First-principles data

rhombohedral HfVWC₂ (space group R3m, #160) / MACE-MPA-0 (machine-learned potential) / mean atomic volume 12.0 Å³ per atom
cristobalite-type BPO4 (space group I-4) / BLYP / formation energy from the elements -2.24 eV per atom
hexagonal lutetium (space group P6₃/mmc, #194), (0001) biaxial strain, ε = +2% / r2SCAN meta-GGA / resistivity ρ at 300 K 46.9 μΩ cm; vs observed: unstrained Lu (P63/mmc): resistivity = 58.8 μΩ cm (298 K)
hexagonal TaTiC₂ (space group P6̄m2, #187) / DFT (PBE) / mean atomic volume 12.7 Å³ per atom
tetragonal Ti₂RuCu (space group P4/mmm, #123) / PET-OMAD-S (machine-learned potential) (remark: without LO-TO splitting) / highest-frequency Γ mode without LO–TO splitting 315 cm-1
3R-silver indium oxide, (0001) biaxial strain, ε = +1% / DFT (PBE) / calculated smallest direct gap 1.120 eV; vs observed: unstrained AgInO2 (3-layer polytype, R-3m): smallest direct gap = 3.0 eV (powder, diffuse reflectance)
rhombohedral PtAg (space group R3̄m, #166), constrained to the PtCu lattice / r2SCAN meta-GGA (remark: without LO-TO splitting) / highest-frequency Γ mode without LO–TO splitting 306 cm-1
sphalerite-type cadmium telluride, P = 1 GPa / DFT (PBEsol) (remark: without LO-TO splitting) / highest-frequency Γ mode without LO–TO splitting 147 cm-1; vs observed: CdTe (F-43m) at ambient pressure: highest zone-centre phonon = 141 cm⁻¹ (Raman scattering)
tetragonal ScInN₂ (space group P4̄m2, #115) / DFT (PBEsol) / formation energy from the elements -0.88 eV per atom
rhombohedral Ru₅Ir (space group R32, #155) / SevenNet-l3i5 (machine-learned potential) / frequency of the lowest Γ-point optical mode (negative values denote imaginary frequencies) 98.32 cm-1
tetragonal HfSiC₂ (space group P4̄m2, #115) / DFT (PBEsol) / G_Hill 37.65 GPa / Hill Young's modulus EH 105.4 GPa / c11 322.5 GPa / c12 64.04 GPa / c13 133.5 GPa / c33 278.5 GPa
fcc iridium (space group Fm3̄m, #225), (001) biaxial strain, ε = -1.5% / WC / DOS within ~0.2 eV of EF 0.874 states/eV per atom / average vF 8.188 10⁵ m/s / polarization-averaged intraband plasma energy 10.97 eV / ωp (basal plane) 10.89 eV / Drude ħω_p (c-axis component) 11.15 eV / ρ × λ (directional average) 3.609 10⁻¹⁶ Ω m²; vs observed: Ir (Fm-3m): product of resistivity and mean free path = 3.8 10⁻¹⁶ Ω m² (film, 295 K, by Fuchs' model, Fuchs-Sondheimer fit of resistivity against thickness)